Simulation summary

Crystal, Symmetry, Case, Theory, Atomic volume [Å³/atom], lab value
ZrHfSe2Te2, "P2/m, #10", -, r2SCAN+D3(BJ), 28, -
Sr2NbO4, I4/mmm, at 20 GPa, r2SCAN+D3(BJ), 13, -
Ti2Zn, "P-62m, #189", -, r²SCAN, 16, -
BaPb3Te4, Cmmm, -, r²SCAN, 37, -
HfTi2S5Se, "P3m1, #156", -, HSE06+D3(BJ), 19, -
TiPt2Se5Te, "Cm, #8", -, BEEF-vdW, 26, -
Ag2ZnGa2, "P-3m1, #164", -, r²SCAN, 18, -
Ga3AlPAs3, "Amm2, #38", -, PET-OMat-S (machine-learned potential), 23, -
β-Si3N4, P63/m, +1% biaxial strain in the (0001) plane, r²SCAN, 11, unstrained Si3N4 (P63/m): volume = 10.42 Å³/atom (diffraction)
Ru4Ni2AlGa5, I4mm, -, r²SCAN, 13, -
Mo2SnPb3, "Fmm2, #42", -, PBEsol, 22, -
Sr2BN2Cl, "R-3m, #166", -, revTPSS, 21, Sr2BN2Cl (Pnma): volume = 19.87 Å³/atom (diffraction)
CdSbO2F, "P21/m, #11", "biaxial ε∥ = -0.5%, (100) plane", LDA, 15, -
Rb2GeCl5Br, I4mm, -, B3PW91, 31, -
NiAs-type IrSn, P63/mmc, -, PBEsol, 19, volume = 19.05 Å³/atom (diffraction)
Si3GeSn2, "I-4m2, #119", "biaxial ε∥ = +3%, (001) plane", GFN1-xTB (tight binding), 26, -
Cd2SSe, "P63mc, #186", -, Stillinger-Weber (force field), 26, -
CoNi2InSb, "P3m1, #156", -, r²SCAN, 15, -
Hf2CoCu, Fm-3m, -, AM05, 16, -
Zr3InN, "Pm-3m, #221", -, PET-OMat-S (machine-learned potential), 18, -
Sr4YSc7O16, "Pm, #6", -, PBEsol, 13, -
Mg2SiO4, "P-3m1, #164", -, r²SCAN, 10, "Mg2SiO4 (Pnma): volume = 10.31 Å³/atom (77 K, diffraction)"
Nb2B, "R-3m, #166", -, PBEsol, 14, -
Ga2AlP2As, "I-4m2, #119", 4 GPa, PET-OMat-S (machine-learned potential), 21, -
Ti2GaN, "R-3m, #166", -, r²SCAN, 13, -
Rb2CaMgF6, "Fm-3m, #225", -, HSE06, 16, -
Cs2SrMgI2Br4, "I4/mmm, #139", -, r²SCAN, 40, -
AuCu5Sn2, "Amm2, #38", -, MACE-MPA-0 (machine-learned potential), 15, -
NaLiCdO2, C2/m, -, MACE-MPA-0 (machine-learned potential), 14, -
NaInSnF6, "P312, #149", "biaxial ε∥ = +0.5%, (0001) plane", SevenNet-0 (machine-learned potential), 19, -
TaOsRh2, P4/mmm, -, HISS, 14, -
ScGaTe3, "Cmc21, #36", -, r2SCAN+D3(BJ), 31, -